Calculated properties

formula & symmetry & case & observed & method & volume [Å³/atom] \\
\hline
GeH3Cl & Cmc21 & at 2 GPa & - & r2SCAN+D3(BJ)-ATM & 13.8 \\
W3MoN4 & Cm & - & - & DFT (r2SCAN) & 10.2 \\
Mn3Fe3PdNi & C2/m, No. 12 & - & - & DFT (PBEsol) & 11.9 \\
ordered Al0.5In0.5N & P3m1, No. 156 & - & - & LAK & 13.3 \\
HfTaSnTe6 & P3m1, No. 156 & uniaxially strained by -3% along [1-100] & - & rev-vdW-DF2 & 29.2 \\
barium dititanate & C2/m, No. 12 & at 8 GPa & BaTi2O5 (C2/m) at ambient pressure: volume 12.68 Å³/atom (diffraction) & MACE-MPA-0 (machine-learned potential) & 12.4 \\
ordered Zn0.4Cd0.6Se0.6Te0.4 & R3m, No. 160 & - & - & SevenNet-0 (machine-learned potential) & 29.7 \\
CoRu2PdGe4 & Pm, No. 6 & - & - & PET-OMat-S (machine-learned potential) & 15.0 \\